Simulation summary

YCu2Ni2In (P-4m2)
functional: DFT (r2SCAN)
lattice constant a: 5.015 Å
lattice constant c: 7.089 Å
density: 8.349 g/cm³
mean distance to the nearest neighbour: 2.621 Å

MoPt4Ni3 (I4/mmm), pressurized to 6 GPa
functional: DFT (PBEsol)
lattice constant a: 3.786 Å
lattice constant c: 14.58 Å
density: 16.73 g/cm³
mean distance to the nearest neighbour: 2.604 Å

MnPdPtO6 (P-31c), no spin
functional: r2SCAN+rVV10
lattice constant a: 5.225 Å
lattice constant c: 8.313 Å
density: 7.645 g/cm³
mean distance to the nearest neighbour: 1.929 Å

AlGaS2Te (Pmm2)
functional: hybrid DFT (HSE06)
lattice constant a: 7.124 Å
lattice constant b: 7.126 Å
lattice constant c: 10.22 Å
density: 3.692 g/cm³
mean distance to the nearest neighbour: 2.343 Å

TiNbNiSi3 (Amm2)
functional: DFT (r2SCAN)
lattice constant a: 3.538 Å
lattice constant b: 3.563 Å
lattice constant c: 13.34 Å
density: 5.604 g/cm³
mean distance to the nearest neighbour: 2.540 Å

WMo3N4 (C2/m), +1% uniaxial strain along [001]
functional: DFT (r2SCAN)
lattice constant a: 12.40 Å
lattice constant b: 2.846 Å
lattice constant c: 5.000 Å
density: 10.83 g/cm³
mean distance to the nearest neighbour: 2.162 Å
shortest distance from N to its first shell of neighbours: 2.150 Å

Mo5Ge3 (I4/mcm), -1.5% [001] uniaxial strain
functional: DFT (r2SCAN)
lattice constant a: 9.884 Å
lattice constant c: 4.884 Å
density: 9.711 g/cm³
mean distance to the nearest neighbour: 2.550 Å
shortest distance from Ge to its first shell of neighbours: 2.442 Å
longest distance from Ge to its first shell of neighbours: 2.788 Å
expt.: unstrained Mo5Ge3 (I4/mcm): a = 9.845, c = 4.965 Å (single crystal, single-crystal diffraction)

In4NPAs2 (P3m1)
functional: DFT (PBEsol)
lattice constant a: 4.065 Å
lattice constant c: 13.42 Å
density: 5.658 g/cm³
mean distance to the nearest neighbour: 2.428 Å

Ta5Mn4Ni (P4/mmm)
functional: DFT (r2SCAN)
lattice constant a: 3.052 Å
lattice constant c: 15.24 Å
density: 13.84 g/cm³
mean distance to the nearest neighbour: 2.635 Å
shortest distance from Ta to its first shell of neighbours: 2.623 Å
longest distance from Ta to its first shell of neighbours: 2.657 Å

Y2MnZrS6 (R3), parallel spin configuration
functional: DFT (PBEsol)
lattice constant a: 6.585 Å
lattice constant c: 17.55 Å
density: 3.904 g/cm³
mean distance to the nearest neighbour: 2.530 Å

C4H12Br6O4Ta2 (P-1), (001)-plane biaxial strain: -1.5%
functional: HSE06+D3
lattice constant a: 6.532 Å
lattice constant b: 7.147 Å
lattice constant c: 9.549 Å
density: 3.820 g/cm³
mean distance to the nearest neighbour: 1.491 Å
shortest distance from Ta to its first shell of neighbours: 1.812 Å
expt.: C4H12Br6O4Ta2 (P-1): a = 6.51, b = 7.174, c = 9.206 Å (100 K, X-ray diffraction, on the paper's own axes)

R-phase NiTi (P-3), -1% [0001] uniaxial strain
functional: DFT (r2SCAN)
lattice constant a: 7.241 Å
lattice constant c: 5.275 Å
density: 6.649 g/cm³
mean distance to the nearest neighbour: 2.466 Å
shortest distance from Ti to its first shell of neighbours: 2.389 Å
longest distance from Ti to its first shell of neighbours: 3.206 Å
expt.: unstrained NiTi (phase not stated): density 6450 kg/m³; unstrained NiTi (P-3): a = 7.341, c = 5.27 Å (diffraction)